* rhombohedral KSiH3 (space group R3m): r2SCAN meta-GGA density ρ 1.26 g cm⁻³, energy above the convex hull of competing phases 70 meV/atom, crystal binding energy relative to isolated atoms 2.66 eV atom⁻¹
* tetragonal KLaMn2Ge2 (space group P4/nmm): r2SCAN meta-GGA ΔHf -0.44 eV atom⁻¹
* Sr2CuCoO4 (space group P42/mcm): r2SCAN meta-GGA maximal altermagnetic spin-splitting energy 0.52 eV, average altermagnetic spin splitting 0.089 eV, energy by which the lowest altermagnetic ordering is favored over its best non-AM competitor 0.1 meV per magnetic atom
* orthorhombic Na2BeF4 (space group Fddd): r2SCAN meta-GGA total magnetic moment per atom 0.00 μ_B/atom
* rhombohedral Na3Mg2PCl4 (space group R-3m): HSE06 hybrid DFT theoretical bandgap 3.33 eV
* CaMgNiH4 (space group P213): r2SCAN meta-GGA ΔHf -0.48 eV atom⁻¹
* Li5Fe3Ga2O10 (space group Pm): r²SCAN+U density ρ 3.86 g cm⁻³
* tetragonal Tl4GeTe3 (space group I4/mcm): r²SCAN+rVV10 density ρ 8.69 g cm⁻³, energy above the convex hull of competing phases 75 meV/atom, crystal binding energy relative to isolated atoms 2.84 eV atom⁻¹, D(EF) 0.01 per eV per atom
* monoclinic HfClF3 (space group C2/m): HSE06 hybrid DFT average volume per atom 18.7 Å^3/atom
* hexagonal HfRuGe (space group P-62m): r2SCAN meta-GGA average volume per atom 16.2 Å^3/atom
* K3As2Br9 (space group P-3m1): r²SCAN+rVV10 average volume per atom 31.5 Å^3/atom
* tetragonal CsMnF4 (space group P4/n): r²SCAN+U bulk modulus B 41 GPa; vs experiment: bulk modulus 25 GPa (powder, 295 K, energy-dispersive X-ray diffraction under pressure)